Simulation summary

When In₄SbP₃ (P4̄3m) is calculated with LDA, the lowest optical phonon at the zone centre (negative if imaginary) is 53.13 cm⁻¹.
We ran PBE+D3 on trigonal Te (biaxial ε_∥ = +2.4%, (0001) plane) and found that its lowest optical phonon at the zone centre (negative if imaginary) is 81.08 cm⁻¹.
When rock salt LaAs (biaxial ε_∥ = -1.2%, (001) plane) is calculated with CHGNet 0.3.0 (machine-learned potential), the lowest optical phonon at the zone centre (negative if imaginary) is 46.58 cm⁻¹.
We ran MACE-MPA-0 (machine-learned potential) on AlSc₃O₆ (R3) and found that its lowest optical phonon at the zone centre (negative if imaginary) is 202.7 cm⁻¹.
When Mn₃B (Cmcm) is calculated with GGA-PBE (remark: doubtful), the lowest optical phonon at the zone centre (negative if imaginary) is 168.1 cm⁻¹.
When CdHgZn₂S₄ (P3m1) (biaxial ε_∥ = -2%, (0001) plane) is calculated with GGA-PBE, the lowest optical phonon at the zone centre (negative if imaginary) is 26.31 cm⁻¹.
We ran GGA-PBE on ScGaN₂ (R3̄m) (in the ScInN₂ lattice) and found that its lowest optical phonon at the zone centre (negative if imaginary) is -95.89 cm⁻¹ and its mean electronic relative permittivity is 10.33.
When L10 NiFe is calculated with GGA-PBEsol, the lowest optical phonon at the zone centre (negative if imaginary) is 212.1 cm⁻¹.
When Ga2AlSbAs2 (P3m1) is calculated with PET-MAD-S 1.6 (machine-learned potential), the lowest optical phonon at the zone centre (negative if imaginary) is 51.36 cm⁻¹.
When a 2D sheet of GaSe is calculated with PET-MAD-S 1.6+D3(BJ) (machine-learned potential), the lowest optical phonon at the zone centre (negative if imaginary) is 53.17 cm⁻¹.
We ran PET-OMat-S (machine-learned potential) on SrCo₂ (Fd3̄m) (in the SrRh₂ lattice) and found that its lowest optical phonon at the zone centre (negative if imaginary) is -99.06 cm⁻¹.
When CdFe₂SiO₆ (P3̄m1) is calculated with PET-OMat-S (machine-learned potential), the lowest optical phonon at the zone centre (negative if imaginary) is -215.2 cm⁻¹.
When unstrained La2O2S (P-3m1) is measured, the electronic permittivity is 4.67. We ran GGA-PBE on hexagonal La₂O₂S (biaxial ε_∥ = +0.75%, (0001) plane) and found that its lowest optical phonon at the zone centre (negative if imaginary) is 99.26 cm⁻¹ and its mean electronic relative permittivity is 5.214.
In experiments on Na0.5Bi0.5TiO3 (alloy, R3c), the refractive index is 2.346 (film, at 2066 nm, ellipsometry). When NaBiTi₂O₆ (R3) (+0.8% uniaxial strain parallel to [0001]) is calculated with GGA-PBEsol, the lowest optical phonon at the zone centre (negative if imaginary) is 101.3 cm⁻¹, the mean electronic relative permittivity is 6.600, the long-wavelength refractive index (mean over directions) is 2.569 and the birefringence (extraordinary less ordinary index) is -0.222.
When ReNi₂Si (Fm3̄m) is calculated with GGA-PBEsol, the lowest optical phonon at the zone centre (negative if imaginary) is 163.4 cm⁻¹.
We ran r²SCAN on monoclinic Ag₃VO₄ and found that its lowest optical phonon at the zone centre (negative if imaginary) is 38.67 cm⁻¹, its mean electronic relative permittivity is 5.708 and its long-wavelength refractive index (mean over directions) is 2.389.
When Ta2NbSbO10 (Pmm2) is calculated with PET-OMat-S+D3(BJ) (machine-learned potential), the lowest optical phonon at the zone centre (negative if imaginary) is 41.59 cm⁻¹.
We ran LDA on CdHgS₂ (P3m1) and found that its lowest optical phonon at the zone centre (negative if imaginary) is 32.38 cm⁻¹.
When VPd₂Pb (Fm3̄m) is calculated with PET-OMat-S (machine-learned potential) (remark: not the ground state), the lowest optical phonon at the zone centre (negative if imaginary) is 77.70 cm⁻¹.
When Ga₂SeS (R3m) is calculated with SevenNet-0+D3(BJ) (machine-learned potential), the lowest optical phonon at the zone centre (negative if imaginary) is 45.30 cm⁻¹.
When Al₂PAs (R3m) (biaxial ε_∥ = +2%, (0001) plane) is calculated with GGA-PBEsol, the lowest optical phonon at the zone centre (negative if imaginary) is 87.10 cm⁻¹ and the mean electronic relative permittivity is 9.038.
When Au2Pb (Fd-3m) (-2% biaxial strain in the (001) plane) is calculated with GGA-PBEsol, the lowest optical phonon at the zone centre (negative if imaginary) is -29.57 cm⁻¹.
We ran PET-MAD-S 1.6+D3(BJ) (machine-learned potential) on Al₄TeSeS₂ (P3m1) and found that its lowest optical phonon at the zone centre (negative if imaginary) is 24.71 cm⁻¹.
We ran PET-OMat-S (machine-learned potential) on HfSnO₄ (Cmmm) (-0.5% uniaxial strain parallel to [001]) and found that its lowest optical phonon at the zone centre (negative if imaginary) is 58.34 cm⁻¹.